Simulation summary

Compound & Symmetry & System & Method & Result & measured \\
\hline
Hg2LaTl & #225 & - & LDA & density of electronic states g(E) within roughly 0.4 eV on either side of the Fermi level 0.429 states/eV per atom & - \\
Se4Sn3 & #12 & - & rVV10 & density of electronic states g(E) within roughly 0.4 eV on either side of the Fermi level 0.511 states/eV per atom & - \\
Nb3Ta5W8 & #35 & - & LDA+SOC & density of electronic states g(E) within roughly 0.4 eV on either side of the Fermi level 0.747 states/eV per atom & - \\
Cu5Ge & #155 & - & BEEF-vdW & density of electronic states g(E) within roughly 0.4 eV on either side of the Fermi level 0.280 states/eV per atom & - \\
niobium gallium carbide MAX phase & #194 & Sc_Nb, sublattice concentration 1/16 & PBEsol & density of electronic states g(E) within roughly 0.4 eV on either side of the Fermi level 0.388 states/eV per atom & - \\
Au2Co2Cu4Ru & #71 & - & HSE06 & density of electronic states g(E) within roughly 0.4 eV on either side of the Fermi level 0.275 states/eV per atom; degree of spin polarisation around EF -23.49 %; largest atomic spin magnetic moment 2.448 μB & - \\
Ni4PdSc5 & #123 & neutral V_Ni (site 1 of 2), 40-atom host supercell & r2SCAN & density of electronic states g(E) within roughly 0.4 eV on either side of the Fermi level 0.667 states/eV per atom & - \\
Fe4Ni2Pt3 & #12 & - & PBEsol & density of electronic states g(E) within roughly 0.4 eV on either side of the Fermi level 0.891 states/eV per atom; degree of spin polarisation around EF -32.43 %; largest atomic spin magnetic moment 2.779 μB & - \\
CsCl-type ruthenium monoaluminide & - & - & r2SCAN+SOC & density of electronic states g(E) within roughly 0.4 eV on either side of the Fermi level 0.729 states/eV per atom & - \\
CoRh2Sb & #139 & - & r2SCAN & density of electronic states g(E) within roughly 0.4 eV on either side of the Fermi level 0.357 states/eV per atom; degree of spin polarisation around EF -5.41 %; largest atomic spin magnetic moment 1.978 μB & ordered moment 2.24 μB (tetragonal D022 Heusler, single crystal, for Co, 10 K, single-crystal neutron diffraction) \\
Ba5Ag & P4/mmm & - & r2SCAN & density of electronic states g(E) within roughly 0.4 eV on either side of the Fermi level 1.351 states/eV per atom & - \\
Nb3Rh & #223 & W_Nb, sublattice concentration 1/24 & HSE03 & density of electronic states g(E) within roughly 0.4 eV on either side of the Fermi level 0.673 states/eV per atom & - \\
YPd5Si & P4/mmm & - & HSE06 & density of electronic states g(E) within roughly 0.4 eV on either side of the Fermi level 0.134 states/eV per atom & - \\
Mn3Ni12Ta & #123 & Fe_Ni (site 3 of 5), doped with 8.33% iron & HSE06 & density of electronic states g(E) within roughly 0.4 eV on either side of the Fermi level 0.283 states/eV per atom; degree of spin polarisation around EF -20.76 %; total magnetization of the cell 20.1 μB; largest atomic spin magnetic moment 4.046 μB & - \\
Ca2RhPt3Sn4 & P-4m2 & - & r2SCAN+D3(BJ)+SOC & density of electronic states g(E) within roughly 0.4 eV on either side of the Fermi level 0.437 states/eV per atom & - \\
SrCaPtLi & Cm & - & SCAN & density of electronic states g(E) within roughly 0.4 eV on either side of the Fermi level 0.529 states/eV per atom & - \\